Simulation summary

formula & space group & case & theory & remark & result & experiment \\
\hline
Hf3GeN2 & No. 194 & - & r2SCAN+rVV10 & - & bulk modulus 212 GPa & - \\
niobium tungsten selenide Nb3WSe8 & No. 8 & - & r2SCAN+rVV10 & - & formation energy -0.90 eV/atom & - \\
Ta3Co2Au2 intermetallic & No. 139 & - & r2SCAN & - & density 15.87 g/cm³; energy above competing phases 35 meV/atom; cohesive energy 5.86 eV/atom; states at Fermi level 0.53 per eV per atom & - \\
lead titanium oxide Pb3TiO5 & No. 26 & - & r2SCAN & - & volume 16.8 Å³/atom & - \\
lithium barium copper sulfide LiBaCuS2 & No. 70 & (012) surface & r2SCAN & - & surface energy 0.54 J/m2 & - \\
titanium(IV) phosphide & No. 166 & - & r2SCAN & - & density 3.80 g/cm³; energy above competing phases 109 meV/atom; cohesive energy 4.96 eV/atom; states at Fermi level 0.49 per eV per atom & - \\
cadmium tin telluride Cd3SnTe5 & No. 1 & - & HSE06 & - & calculated band gap 1.26 eV & - \\
PtTe6 & R-3 & (21-31) surface & r2SCAN+rVV10 & - & surface energy 0.42 J/m2 & - \\
silver zirconium oxide Ag9Zr3O16 & No. 81 & - & r2SCAN & - & volume 12.0 Å³/atom & - \\
RbAu & F-43m & - & r2SCAN+rVV10 & - & calculated band gap 3.08 eV & - \\
Rb2LiCuMg2Te4 & No. 21 & - & r2SCAN+rVV10 & - & energy above competing phases 10 meV/atom & - \\
rock-salt gadolinium monotelluride & - & - & r2SCAN & - & largest atomic moment 7.15 μB; magnetisation 0.00 T; size of the spin polarisation at Fermi level 0.00 %; lead of parallel spins over the best other order -55.1 meV per magnetic atom & - \\
SrCaCu4 intermetallic & No. 71 & - & r2SCAN & - & formation energy -0.04 eV/atom & - \\
Cu2NiSiS4 & Fmm2 & (012) surface & r2SCAN & - & surface energy 0.69 J/m2 & - \\
Ba2Ni2GeP(100) & No. 36 & - & RPBE & - & adsorption energy of H by RPBE -0.05 eV & - \\
zirconium gallium nitride Zr36Ga18N19 & No. 187 & - & r2SCAN & - & volume 16.0 Å³/atom & - \\
titanium tantalum nitride TiTa4N5 & No. 194 & - & r2SCAN & - & net magnetic moment 0.00 μB/atom & - \\
indium lead phosphide In2PbP2 & No. 194 & (0001) surface & r2SCAN+rVV10 & - & work function 3.17 eV & - \\
BaLa3Ru7IrB8 & P-1 & - & r2SCAN & - & bulk modulus 170 GPa & - \\
CuF2 & Pnnm & - & r2SCAN+rVV10 & - & volume 11.7 Å³/atom & CuF2 (P21/c): volume 11.45 Å³/atom (diffraction) \\
SnSi2O5 & No. 14 & - & r2SCAN & - & volume 15.9 Å³/atom & - \\
barium palladium hafnium oxide Ba2PdHfO6 & No. 225 & - & r2SCAN & - & density 7.99 g/cm³; energy above competing phases 25 meV/atom; cohesive energy 5.79 eV/atom & - \\
Cs8Li5Cu3Te8 & P222 & - & HSE06+D3 & - & calculated least direct gap 2.27 eV; calculated band gap with spin-orbit coupling 1.93 eV; density 5.18 g/cm³; energy above competing phases 22 meV/atom & - \\
potassium bismuth niobium oxide K12BiNb3O16 & No. 160 & - & r2SCAN & - & shear modulus 28 GPa; Young's modulus 70 GPa & - \\
SrAgTiTaO6 & No. 146 & - & r2SCAN & - & density 7.14 g/cm³; energy above competing phases 36 meV/atom; cohesive energy 6.27 eV/atom & - \\
Nd11Se8S8 & P-4 & - & r2SCAN & 4f moments left out & net magnetic moment 0.00 μB/atom & - \\
Ir4BeB2P & I4/mcm & (102) surface & PBEsol & - & surface energy 1.27 J/m2 & - \\
Rb2CdO2 & Pbcn & - & r2SCAN+rVV10 & - & density 5.06 g/cm³; energy above competing phases -20 meV/atom; cohesive energy 3.03 eV/atom & - \\
magnesium zinc hafnium oxide MgZnHfO4 & No. 91 & (110) surface & r2SCAN & may be polar & surface energy 1.83 J/m2 & - \\
Bi23MoAs8Te24(010) & No. 8 & - & r2SCAN+rVV10 & - & surface energy 0.49 J/m2 & - \\
SrMn3GaAl7Te16 & P1 & - & HSE06 & - & volume 33.2 Å³/atom & - \\
K2Th2O5 & C2/m & - & r2SCAN & - & net magnetic moment 0.00 μB/atom & - \\